Computed values

| crystal | space group | case | lab value | functional | remark | result |
|---|---|---|---|---|---|---|
| LaNiB2 | P41 | - | - | DFT (PBE) | - | highest spin moment of any atom 0.000 Bohr magnetons |
| CoInBa3O6 | R-3c, no. 167 | - | - | r2SCAN meta-GGA | - | highest spin moment of any atom 0.000 Bohr magnetons |
| NiFeO2 | C2/m, no. 12 | - | - | DFT (PBE) | - | highest spin moment of any atom 3.344 Bohr magnetons |
| chromium disulfide | Fd-3m, no. 227 | starting from the Fd-3m phase | - | HSE06 hybrid DFT | - | highest spin moment of any atom 2.929 Bohr magnetons |
| ZrNbTi2O8 | C222 | +2.4% biaxial strain in the (010) plane | - | HSE06 hybrid DFT | doubtful | highest spin moment of any atom 0.451 Bohr magnetons |
| AlNiSr2O5 | Ima2, no. 46 | - | - | PBE+U | - | highest spin moment of any atom 1.600 Bohr magnetons |
| CoMnF4 | Cmm2, no. 35 | [010] axis strained uniaxially by -1.6% | - | DFT (PBE) | - | highest spin moment of any atom 4.540 Bohr magnetons; strain-induced change in total energy 1.541 meV per atom; uniaxial tensile stress (negative in compression) -2.219 GPa |
| AlFeBi2O6 | R3, no. 146 | - | - | rSCAN | - | highest spin moment of any atom 4.092 Bohr magnetons |
| MnGeVO4 | I212121, no. 24 | - | - | r2SCAN meta-GGA | - | highest spin moment of any atom 4.520 Bohr magnetons |
| ZrMn3Rb2F12 | R-3m, no. 166 | - | - | r2SCAN meta-GGA | - | highest spin moment of any atom 4.610 Bohr magnetons |
| MgCuCl4 | - | sheet | - | DFT (PBEsol) | - | highest spin moment of any atom 0.506 Bohr magnetons |
| Ga10RuOs2Eu2 | P4/mbm, no. 127 | - | - | PBE+U | - | highest spin moment of any atom 6.670 Bohr magnetons |
| spinel cadmium chromium sulfide | Fd-3m, no. 227 | (001) biaxial strain, ε = -1% | unstrained CdCr2S4 (normal cubic spinel, Fd-3m): ordered moment = 3 μB (single crystal, for Cr, 2 K, SQUID magnetometry) | r2SCAN meta-GGA | - | highest spin moment of any atom 2.795 Bohr magnetons; strain-induced change in total energy 1.236 meV per atom; average in-plane stress (tensile positive) -1.024 GPa |
| AlCo2Ba2 | C2, no. 5 | - | - | DFT (PBE) | - | highest spin moment of any atom 0.870 Bohr magnetons |
| NiV2O6 | - | sheet, +0.5% biaxial strain in its plane | - | PBEsol+U | - | highest spin moment of any atom 1.644 Bohr magnetons |
| cesium manganese iodide | P63/mmc, no. 194 | (0001) biaxial strain, ε = +3% | unstrained CsMnI3 (P63/mmc): ordered moment = 3.7 μB (powder, for Mn, neutron diffraction) | revTPSS | - | highest spin moment of any atom 4.341 Bohr magnetons |
| Fe2EuPAs | I4mm, no. 107 | uniaxial [100] strain of -2.4%, laterally clamped | - | r2SCAN+rVV10 | - | highest spin moment of any atom 6.435 Bohr magnetons |
| MnGaSr2O5F | Pmmm, no. 47 | shear strain of +1.5% between the [100] and [001] directions | - | HSE06 hybrid DFT | not the ground state | highest spin moment of any atom 2.529 Bohr magnetons |
| NiPd3Co3Fe7 | P4mm, no. 99 | (001) biaxial strain, ε = +2.4% | - | DFT (PBE) | - | highest spin moment of any atom 3.044 Bohr magnetons; strain-induced change in total energy 5.716 meV per atom; average in-plane stress (tensile positive) 2.358 GPa |
| CrCoCl6 | - | ultrathin sheet | - | DFT (PBE) | - | highest spin moment of any atom 2.720 Bohr magnetons |
| Hf3Mn2Ga3 | P63/mcm | - | - | DFT (PBE) | - | highest spin moment of any atom 2.710 Bohr magnetons |
| Pb4AlV3O13 | R3m | - | - | r2SCAN meta-GGA | - | highest spin moment of any atom 0.000 Bohr magnetons |
| bismuth ferrite | P4mm, no. 99 | (001) biaxial strain, ε = +1.6% | unstrained BiFeO3 (R3c): ordered moment = 3.8 μB (for Fe, approximate) | mBJ | - | highest spin moment of any atom 3.989 Bohr magnetons |
| MgCo7O8 | P3m1 | -0.75% uniaxial strain along [0001] | - | PBEsol+U | not the ground state | highest spin moment of any atom 2.744 Bohr magnetons |